Calculated properties

According to vdW-DF-cx, a sheet of PdTiMoSe6 (-1.2% biaxial strain in its plane) (remark: doubtful) has a density of states within about 0.2 eV of the Fermi level of 0.180 states/eV per atom.
According to LAK, daubréelite (iron chromium sulfide) (at 10 GPa) has a net moment of 0.29 μB/atom. In the lab, FeCr2S4 (spinel, Fd-3m) at ambient pressure shows a saturation moment per atom of 0.227 μB.
According to PET-MAD-S 1.6 (machine-learned potential), hexagonal Ca2Y2CP2 (P-6m2) has a shear modulus (Hill average) of 23.01 GPa, a Young's modulus (Hill average) of 61.52 GPa, an elastic constant C11 of 104.1 GPa, an elastic constant C12 of 69.23 GPa, an elastic constant C13 of 27.03 GPa and an elastic constant C33 of 113.4 GPa.
According to PBEsol, monoclinic Nb3AsP2 (Cm) (+4.5% biaxial strain in the (001) plane, other dimensions held) has a density of states within about 0.4 eV of the Fermi level of 0.327 states/eV per atom, an energy relative to the unstrained cell of 77.41 meV/atom and a mean in-plane stress, positive in tension of 15.89 GPa.
According to PBE, wurtzite magnesium telluride (+2% biaxial strain in the (0001) plane) has a volume of 35.3 Å³/atom. In the lab, unstrained MgTe (P63mc) shows a volume of 32.42 Å³/atom (diffraction).
At the PBE level, MgZn3O4 (P3m1) (-2.25% biaxial strain in the (10-10) plane, other dimensions held) shows a mean distance to the nearest neighbour of 1.968 Å, a shortest distance from O to its first shell of neighbours of 1.955 Å and a longest distance from O to its first shell of neighbours of 1.990 Å.
At the PBE level, cubic manganese (Fm-3m) (at 8 GPa) (remark: doubtful) shows a density of states within about 0.2 eV of the Fermi level of 1.435 states/eV per atom and a mean Fermi velocity of 4.103 10⁵ m/s.
At the PBE+D3(BJ) level, pilsenite (Bi4Te3) shows a volume of 33.9 Å³/atom. Experiment gives it a volume of 34.22 Å³/atom (diffraction).
At the PBEsol level, rhombohedral LiWO3 (R-3c) shows a density of states within about 0.2 eV of the Fermi level of 0.266 states/eV per atom, a shear modulus (Hill average) of 92.09 GPa, a Young's modulus (Hill average) of 229.7 GPa, an elastic constant C11 of 272.2 GPa, an elastic constant C12 of 49.89 GPa and an elastic constant C13 of 116.8 GPa.
At the GLLB-SC level, cubic zirconium(IV) nitride (I-43d) shows a computed smallest direct gap of 3.430 eV. Experiment gives Zr3N4 (cubic (c-Zr3N4), I-43d) a band gap of 1.6 eV.
According to LDA, orthorhombic TiMo (Pmm2) has a density of states within about 0.2 eV of the Fermi level of 1.112 states/eV per atom.
According to PBEsol, trigonal CrMoCN (P3m1) has a density of states at the Fermi level of 0.739 states/eV per atom, a mean Fermi velocity of 2.189 10⁵ m/s, a spin polarisation near the Fermi level of 49.58 % and a largest spin moment on one atom of 0.730 μB.
At the PBE level, orthorhombic SnGeTe2 (Pmn21) shows a computed smallest direct gap of 0.373 eV.
At the revTPSS level, tetragonal MnFeSb (P4/nmm) shows a density of states within about 0.4 eV of the Fermi level of 0.756 states/eV per atom and a largest spin moment on one atom of 3.405 μB.
At the PBEsol level, tetragonal Ag2PdBr4 (P4/mmm) (on the lattice of K2PdBr4) shows a mean distance to the nearest neighbour of 2.699 Å and a mean distance from the Ag site to its 8 nearest neighbours of 3.375 Å.
According to LDA, monoclinic InAlGa2N3P (Pm) (-1% biaxial strain in the (001) plane) has a volume of 13.8 Å³/atom.
At the PBE level, trigonal cadmium selenide (P3221) shows a lattice constant a of 4.277 Å, a lattice constant c of 9.915 Å, a density of 6.070 g/cm³, a mean distance to the nearest neighbour of 2.676 Å and a shortest distance from Cd to another atom of 2.676 Å. When CdSe (P63mc) is measured, the density is 5.74 g/cm³ (300 K).
According to PBE, TiIrPd2Si4 (Pm) has a density of states within about 0.2 eV of the Fermi level of 0.281 states/eV per atom.
According to MS2, tetragonal Hf3Ge2 (P4/mbm) (remark: doubtful: it includes the strain energy of another functional's geometry) has an energy of formation of -0.77 eV/atom.
According to PBEsol, trigonal CoIr (P-3m1) has a density of states within about 0.2 eV of the Fermi level of 1.032 states/eV per atom, a spin polarisation near the Fermi level of -9.60 % and a largest spin moment on one atom of 1.731 μB.
At the LDA level, tetragonal neodymium cuprate (I4/mmm) (-0.75% uniaxial strain along [001]) shows a computed band gap of 0.00 eV.
According to PBE, Co2OTe (P21/m) has a computed band gap of 0.00 eV.
At the PBE+U level, trigonal CaFe2Ge2O8 (P-3) shows a largest spin moment on one atom of 4.240 μB.
At the PET-OMat-S (machine-learned potential) level, orthorhombic SnTeO5 (Amm2) shows a highest zone-centre vibration of the computed cell of 853.0 cm⁻¹.
At the PBEsol level, tetragonal W2RuAl5 (P4/mmm) (+2.25% shear strain between [100] and [001]) shows a mean distance to the nearest neighbour of 2.683 Å, a shortest distance from Al to its first shell of neighbours of 2.683 Å and a longest distance from Al to its first shell of neighbours of 2.863 Å.
At the PET-OMat-S+D3(BJ) (machine-learned potential) level, trigonal Sn4S7Se (P3m1) shows a lowest optical phonon at the zone centre (negative if imaginary) of 18.25 cm⁻¹.
According to PET-OMat-S (machine-learned potential), rhombohedral Nb4WCN4 (R3m) has a volume of 11.0 Å³/atom.
At the PBEsol level, a sheet of Ge2SSe shows a computed band gap of 0.81 eV.
According to PW91, a sheet of TaWSe4 (+0.5% uniaxial strain in its plane, at right angles to a shortest lattice vector) has a density of states within about 0.2 eV of the Fermi level of 0.515 states/eV per atom.
At the GW (G0W0@PBE) level, ZnO (F-43m) shows a computed band gap of 1.74 eV. Experimentally, it has a band gap of 3.27 eV (zinc blende).
According to PBE, L12 LaPb3 (Pm-3m) has a Drude plasma energy (mean over directions) of 6.340 eV and a resistivity times mean free path, ρλ (mean over directions) of 10.59 10⁻¹⁶ Ω m².
At the LAK level, tetragonal Sr2ZrVO6 (P4/mmm) shows a density of states at the Fermi level of 0.173 states/eV per atom, a spin polarisation near the Fermi level of 100 % and a largest spin moment on one atom of 1.002 μB.